According to HSE06, stannite CuZn2InS4 (space group I-42m) has a theoretical smallest valence-to-conduction band separation at the same k-point of 2.09 eV.
At the HSEsol level, La2SbH3 (space group C2/m) shows a theoretical smallest valence-to-conduction band separation at the same k-point of 1.22 eV, a theoretical density of 6.14 g/cm3 and an energy above the convex hull of competing phases of 5 meV/atom.
According to HSEsol, Bi4O4Se3 (space group Amm2) has a theoretical smallest valence-to-conduction band separation at the same k-point of 1.58 eV, a theoretical density of 8.97 g/cm3 and an energy above the convex hull of competing phases of 52 meV/atom.
At the HSE06 level, LaGeSe3 (space group P2_1/c) shows a theoretical smallest valence-to-conduction band separation at the same k-point of 2.50 eV.
According to HSEsol, MgBeTe2 (space group I-42d) has a theoretical smallest valence-to-conduction band separation at the same k-point of 2.71 eV, a theoretical density of 4.44 g/cm3 and an energy above the convex hull of competing phases of 37 meV/atom.
At the HSE06 level, Er2TeS2 (space group Immm) (remark: 4f levels left out) shows a theoretical smallest valence-to-conduction band separation at the same k-point of 2.83 eV and a theoretical SOC-corrected band gap of 2.35 eV.
Experimentally, Bi12SnO20 (I23) has a band gap of 2.86 eV (powder, 295 K, diffuse reflectance). At the HSE06 level, Bi12SnO20 (space group I23) shows a theoretical smallest valence-to-conduction band separation at the same k-point of 4.04 eV, a theoretical SOC-corrected band gap of 3.32 eV, a theoretical density of 9.00 g/cm3 and an energy above the convex hull of competing phases of 23 meV/atom.
Experimentally, MnCO3 (R-3c) has a density of 3.7 g/cm³ (rhombohedral, single crystal). At the HSE06 level, rhodochrosite (MnCO3) (space group R-3c) shows a theoretical smallest valence-to-conduction band separation at the same k-point of 5.66 eV, a theoretical density of 3.68 g/cm3 and an energy above the convex hull of competing phases of -159 meV/atom.
At the r2SCAN+rVV10 level, Li2HfSe3 (space group C2/m) shows a theoretical smallest valence-to-conduction band separation at the same k-point of 1.63 eV.
At the HSE06 level, ordered AlSb0.5As0.5 (space group P-4m2) shows a theoretical smallest valence-to-conduction band separation at the same k-point of 1.34 eV.
Experiment gives MnMoO4 (C2/m) a density of 4.05 g/cm³. At the r2SCANh level, alpha-MnMoO4 (space group C2/m) shows a theoretical smallest valence-to-conduction band separation at the same k-point of 3.10 eV, a theoretical density of 4.19 g/cm3 and an energy above the convex hull of competing phases of 11 meV/atom.
At the HSEsol level, Cu2InAlTe4 (space group I-4) shows a theoretical smallest valence-to-conduction band separation at the same k-point of 1.58 eV, a theoretical density of 5.76 g/cm3 and an energy above the convex hull of competing phases of 2 meV/atom.
According to HSE06, CdGaSbTe (space group R3m) has a theoretical smallest valence-to-conduction band separation at the same k-point of 0.69 eV and a theoretical SOC-corrected band gap of 0.42 eV.
In the lab, Cu2GaAlTe4 (alloy, I-42d) shows a band gap of 1.65 eV (film, optical absorption) and a band gap of 1.42 eV (nanostructure). At the HSE06 level, Cu2GaAlTe4 (space group I-4) shows a theoretical smallest valence-to-conduction band separation at the same k-point of 1.68 eV, a theoretical SOC-corrected band gap of 1.42 eV, a theoretical density of 5.51 g/cm3 and an energy above the convex hull of competing phases of 0 meV/atom.
Measurements on Cu2ZnSnS4 (I-4) find a density of 4.49 g/cm³ (tetragonal, directly measured density). At the HSE06+D3 level, Cu2ZnSnS4 (space group I-4) shows a theoretical smallest valence-to-conduction band separation at the same k-point of 1.54 eV, a theoretical SOC-corrected band gap of 1.54 eV, a theoretical density of 4.71 g/cm3 and an energy above the convex hull of competing phases of -19 meV/atom.
According to HSE06, AgCuZnSnTe4 (space group I-4) has a theoretical smallest valence-to-conduction band separation at the same k-point of 0.44 eV.
In the lab, Y2O3 (Ia-3) shows a band gap of 5.6 eV (approximate value). In the lab, Y2O3 (cubic, Ia-3) shows a band gap of 5.6 eV. According to HSE06, Y2O3 (space group R-3c) has a theoretical smallest valence-to-conduction band separation at the same k-point of 6.16 eV and a theoretical SOC-corrected band gap of 6.05 eV.
According to HSE06, ScV3O9 (space group P2_1/m) has a theoretical smallest valence-to-conduction band separation at the same k-point of 1.92 eV.
At the HSE06 level, Zn2SnSiAs4 (space group I-4) shows a theoretical smallest valence-to-conduction band separation at the same k-point of 1.37 eV and a theoretical SOC-corrected band gap of 1.26 eV.
According to r²SCAN, AlSiCN (space group P3m1) (no spin) has a theoretical smallest valence-to-conduction band separation at the same k-point of 4.34 eV.
According to HSE06, CrGeSbO6 (space group P-42_1m) has a theoretical smallest valence-to-conduction band separation at the same k-point of 2.26 eV, a theoretical density of 6.12 g/cm3 and an energy above the convex hull of competing phases of 74 meV/atom.
At the HSE06 level, HgGa2Se2 (space group R-3m) shows a theoretical smallest valence-to-conduction band separation at the same k-point of 1.72 eV and a theoretical SOC-corrected band gap of 1.68 eV.
At the HSE06 level, MgAlO(PO4) (space group Pnnm) shows a theoretical smallest valence-to-conduction band separation at the same k-point of 6.11 eV.
At the HSE06 level, Ba3SnS4 (space group Pm-3m) shows a theoretical smallest valence-to-conduction band separation at the same k-point of 1.44 eV and a theoretical SOC-corrected band gap of 1.11 eV.
At the r2SCAN+rVV10 level, Ba2SiTe2S2 (space group P-1) shows a theoretical smallest valence-to-conduction band separation at the same k-point of 2.13 eV.
At the HSE06 level, Ba3AlAs3 (space group Cmce) shows a theoretical smallest valence-to-conduction band separation at the same k-point of 1.31 eV.
At the HSE06 level, ordered CdTe0.5Se0.5 (space group P-4m2) shows a theoretical smallest valence-to-conduction band separation at the same k-point of 1.35 eV and a theoretical SOC-corrected band gap of 1.11 eV.
At the HSE06 level, ordered NaBr0.5Cl0.5 (space group P4/mmm) shows a theoretical smallest valence-to-conduction band separation at the same k-point of 5.88 eV.
According to HSE06, Bi4TeS5 (space group P21/m) has a theoretical smallest valence-to-conduction band separation at the same k-point of 1.37 eV.
Experimentally, In0.5Al0.5P (alloy, F-43m) has a smallest direct gap of 2.61 eV (film, 6e+17 carriers per cm³, p-type cladding layer in laser structure, photoreflectance). Experimentally, In0.5Al0.5P (zincblende random alloy, F-43m) has a smallest direct gap of 2.6 eV (film, low-temperature optical absorption). At the HSE06 level, ordered In0.5Al0.5P (space group P-4m2) shows a theoretical smallest valence-to-conduction band separation at the same k-point of 2.48 eV, a theoretical SOC-corrected band gap of 2.21 eV, a theoretical density of 3.69 g/cm3 and an energy above the convex hull of competing phases of 16 meV/atom.
According to HSE06, V2O3(SeO4)2 (space group C2/c) has a theoretical smallest valence-to-conduction band separation at the same k-point of 3.74 eV, a theoretical density of 3.53 g/cm3 and an energy above the convex hull of competing phases of 37 meV/atom.
At the HSE06 level, NaPaO3 (space group Pm-3m) shows a theoretical smallest valence-to-conduction band separation at the same k-point of 4.69 eV and a theoretical SOC-corrected band gap of 4.09 eV.